* trigonal CaPb2I6 (space group P3m1), +1.5% (0001) biaxial strain: HSE06@PBE calculated bandgap energy 2.94 eV
* trigonal ordered Sn0.25Si0.75C (space group P3m1), +0.75% (0001) biaxial strain: RPBE+D3(BJ) calculated bandgap energy 1.33 eV
* BaSb2O6 (space group P-31m), -1.2% biaxial strain in the (11-20) plane: GGA-PBEsol (remark: without LO-TO splitting) maximum zone-center phonon frequency (no LO-TO splitting) 650 cm⁻¹
* rhombohedral TlAuO2 (space group R-3m): GGA-PBEsol density 12.71 g/cm³, ⟨dNN⟩ 2.371 Å, unit-cell parameter a 3.354 Å, unit-cell parameter c 17.44 Å, average distance from the Au site to its 6 nearest neighbors 2.535 Å
* Al5C3N (space group P63mc): GGA-PBEsol calculated bandgap energy 0.72 eV [expt.: Al5C3N (alloy, P63/mmc): band gap 2.2 eV]
* rhombohedral AlLaSc2O6 (space group R3): SevenNet-0 (machine-learned potential) V/N 11.8 Å^3/atom
* Mn3O4 (space group Fdd2), -2.4% uniaxial strain along [001], other dimensions held: optB88-vdW largest single-site spin moment (m_max) 4.123 μ_B [expt.: unstrained Mn3O4 (hausmannite, I41/amd): ordered moment 3.64 μB (for Mn, 4.7 K, octahedral B site)]
* orthorhombic SnVO4 (space group Cmmm), applied [100]–[001] shear of +1.2%: AM05 magnetic moment per atom 0.17 μB/atom